[r2SCAN+D3(BJ)] GaAlO3 (R3m), +0.5% biaxial strain in the (0001) plane: volume = 9.9 Å³ per atom
[GGA-PBEsol] potassium tantalum oxide KTaO3 (Pm-3m, cubic), (001)-plane biaxial strain: -3.6% (remark: without LO-TO splitting): highest zone-center phonon = 688 cm⁻¹; vs measured: unstrained KTaO3 (Pm-3m): highest zone-centre phonon = 543 cm⁻¹ (powder, 300 K, infrared reflectivity)
[GFN1-xTB (tight binding)] β-Sn (I41/amd), at 1 GPa (remark: without LO-TO splitting): highest zone-center phonon = 211 cm⁻¹; vs measured: Sn (beta-Sn, body-centred tetragonal, I41/amd) at ambient pressure: highest zone-centre phonon = 125.1 cm⁻¹ (300 K, Raman scattering)
[GGA-PBE] ruthenium oxide RuO2 (P4_2/mnm, tetragonal), (001)-plane biaxial strain: +1.5%: density of states within about 0.2 eV of the Fermi level = 0.632 states/eV per atom, energy relative to the unstrained cell = 5.777 meV/atom, mean in-plane stress, positive in tension = 5.505 GPa